First-principles data

C5H8Te3 in C2/c, #15 | HSE06+D3 | conduction-band effective mass 1.04 m0
yttrium disilicide in Cmcm, #63 | PBEsol | volume 19.4 Å^3/atom [experiment: YSi2 (P6/mmm): volume 17.71 Å³/atom (diffraction)]